Calculations on Cd3Zn3STe5 (Cm) (-1.5% biaxial strain in the (001) plane) with PET-OMAD-S (machine-learned potential) yield an atomic volume of 29 Å^3/atom.

With optB88-vdW, we obtain for 3R-WS2 (-1% equibiaxial strain in (10-10)) an atomic volume of 18 Å^3/atom. Experiment gives unstrained WS2 (R3m) a volume of 17.74 Å³/atom (diffraction).

With GGA-PBEsol, we obtain for GaAsP2Se6 (#4) (+2% equibiaxial strain in (100)) an atomic volume of 25 Å^3/atom.

Calculations on Zn5Se2Te3 (I-4m2) with PET-OMat-S+D3(BJ) (machine-learned potential) yield an atomic volume of 26 Å^3/atom.

With PET-OMAD-S+D3(BJ) (machine-learned potential), we obtain for InAlPAs (R3m) (+1% biaxial strain in the (0001) plane) an atomic volume of 24 Å^3/atom.

Calculations on TaMoCN (#156) with PET-OMAD-S (machine-learned potential) yield an atomic volume of 11 Å^3/atom.

With GGA-PBEsol, we obtain for Y4Sc3GaN8 (#10) an atomic volume of 13 Å^3/atom.

Calculations on CdZn5O6 (#25) (+1.6% equibiaxial strain in (001)) with PET-OMAD-S (machine-learned potential) yield an atomic volume of 12 Å^3/atom.

Calculations on PbSnZr2O6 (P4/mmm) with GGA-PBE yield an atomic volume of 15 Å^3/atom.

With GGA-PBE, we obtain for NaLiAs2F12 (R-3m) (at 3 GPa) an atomic volume of 14 Å^3/atom.

With GFN1-xTB (tight binding), we obtain for In2Ga3P4As (Imm2) (-1.6% biaxial strain in the (010) plane) an atomic volume of 23 Å^3/atom.

Calculations on Cu2AsCl (P3m1) (+2% biaxial strain in the (0001) plane) with GGA-PBEsol yield an atomic volume of 17 Å^3/atom.

With PBEsol+D3(BJ), we obtain for InTe (#194) an atomic volume of 33 Å^3/atom. As measured, InTe (Fm-3m) has a volume of 29.22 Å³/atom (diffraction).

Calculations on HfTaO4 (I-4m2) (at 12 GPa) with GGA-PBE yield an atomic volume of 12 Å^3/atom.

With PET-OMat-S (machine-learned potential), we obtain for Ge2SSe (#166) (external pressure of 0.5 GPa) an atomic volume of 21 Å^3/atom.

Calculations on GeC (#8) (under uniaxial strain of +1.2% in the [010] direction) with PET-OMAD-S (machine-learned potential) yield an atomic volume of 12 Å^3/atom.

Calculations on Ni3Ag3Sn2 (#99) (external pressure of 10 GPa) with GGA-PBEsol yield an atomic volume of 14 Å^3/atom.

With PET-OMat-S (machine-learned potential), we obtain for CdZnTe2 (#156) (external pressure of 1.5 GPa) an atomic volume of 32 Å^3/atom.

Calculations on In (Im-3m) with CHGNet 0.3.0 (machine-learned potential) yield an atomic volume of 28 Å^3/atom. Measurements on In (I4/mmm) find a volume of 26.14 Å³/atom (diffraction).

With r²SCAN, we obtain for SnSi5 (Amm2) an atomic volume of 22 Å^3/atom.

With GGA-PBEsol, we obtain for GaAlNAs (#156) an atomic volume of 17 Å^3/atom.

With PBE+D3, we obtain for zinc-blende HgSe (external pressure of 2 GPa) an atomic volume of 29 Å^3/atom. Measurements on HgSe (F-43m) at ambient pressure find a volume of 27.98 Å³/atom (diffraction).

With PET-OMat-S (machine-learned potential), we obtain for Zn5S2Se2Te (#160) an atomic volume of 23 Å^3/atom.

Calculations on HfPdSe4 (#10) (+1% equibiaxial strain in (100)) with rev-vdW-DF2 yield an atomic volume of 23 Å^3/atom.